formula, symmetry, system, measured, theory, result
Sr2ZrTiO6, I4/m, -, -, TPSS, calculated lowest direct bandgap 2.848 eV
magnesium germanium nitride (MgGeN2), P3m1, using the MgSiN2 cell parameters, -, LDA, bulk modulus 209 GPa
Zr4CN3, Pm-3m, -, -, TPSS, cell volume per atom 12.3 Å³ per atom
HgS, P63mc, -, HgS (P3221): band gap = 2.0 eV, PBEsol+D3(BJ), calculated energy gap 0.00 eV